- thortveitite-type Mg2As2O7 in C2/m, monoclinic: GW (G0W0 from PBE) computed direct gap Eg,dir 5.883 eV
- Pb2ZrTiO6 in Pmm2, orthorhombic: DFT-LDA computed direct gap Eg,dir 2.265 eV
- Al5P2As3 in R3m: RPBE computed direct gap Eg,dir 1.980 eV
- MgGa2GeN4 in I-4, tetragonal: DFT (PBEsol) computed direct gap Eg,dir 1.939 eV
- Sn2SSe, atomically thin sheet, on the lattice of Ge2SSe: GLLB-SC computed direct gap Eg,dir 2.021 eV
- Cd4S3Se in P3m1, trigonal: optB88-vdW computed direct gap Eg,dir 0.628 eV
- YSc2Ga3N6 in Cm: B3LYP computed direct gap Eg,dir 3.079 eV
- Mg3Zn2O5 in R-3m, rhombohedral: DFT (PBEsol) computed direct gap Eg,dir 2.189 eV
- ZnTe in F-43m, -1% biaxial strain in the (001) plane: HSE06@PBE computed direct gap Eg,dir 1.929 eV; vs experimental value: unstrained ZnTe (F-43m): band gap = 2.39 eV (2 K)
- Na3As-type Rb3Sb, -4.5% uniaxial strain along [1-100], other dimensions held: PBE0@PBE (remark: doubtful: the step to a band edge, which was taken from another method's bands, may not hold here) computed direct gap Eg,dir 1.506 eV; vs experimental value: unstrained Rb3Sb (β, Fm-3m): band gap = 1.0 eV
- fluorite CeO2 in Fm-3m, at 16 GPa: optB88-vdW computed direct gap Eg,dir 2.137 eV; vs experimental value: CeO2 (cubic fluorite, Fm-3m) at ambient pressure: smallest direct gap = 3.27 eV (powder, UV-vis absorption)
- HfSiO4 in Cmmm, orthorhombic: GW (G0W0 from PBE) computed direct gap Eg,dir 3.855 eV
- PbGe2Se3 in P-3m1, trigonal, +0.8% biaxial strain in the (0001) plane: DFT (PBE) (remark: doubtful: the gap is so narrow that the bands may be crossed or inverted) computed direct gap Eg,dir 0.103 eV
- Ba2SnTiO6 in P4/mmm, tetragonal, started as P4/mmm: HSE06 hybrid DFT computed direct gap Eg,dir 4.188 eV
- MgZnO2 in P3m1, trigonal: PBE+D3 computed direct gap Eg,dir 1.870 eV; vs experimental value: MgZnO2 (alloy, P63mc): band gap = 4.5 eV (film)
- nordenskiöldine (CaB2SnO6): HSE06@PBE computed direct gap Eg,dir 6.200 eV
- SnWO5 in Pmn21, orthorhombic, -3% biaxial strain in the (010) plane: PBE0@PBE computed direct gap Eg,dir 3.711 eV
- Sr2AgO6I in Fm-3m, cubic, on the lattice of Ba2AgO6I: HSE06 hybrid DFT computed direct gap Eg,dir 0.985 eV
- VFeSb in F-43m: DFT-LDA computed direct gap Eg,dir 0.882 eV
- Sc2InGaSe6 in R3, rhombohedral: GW (G0W0 from PBE) computed direct gap Eg,dir 1.545 eV
- Li6ZnCl8 in Fm-3m, cubic: DFT (PBEsol) computed direct gap Eg,dir 4.414 eV
- HfZrSe4 in Pc, monoclinic, +1% biaxial strain in the (010) plane: HSE06@PBE computed direct gap Eg,dir 1.948 eV
- LiTaTeO6 in Imma, orthorhombic: HSE06@PBE computed direct gap Eg,dir 4.823 eV
- ferroelectric LiTaO3 in R3c, +1% biaxial strain in the (0001) plane, other dimensions held: PBE0@PBE computed direct gap Eg,dir 6.226 eV; vs experimental value: unstrained LiTaO3 (R3c): smallest direct gap = 4.9 eV (298 K)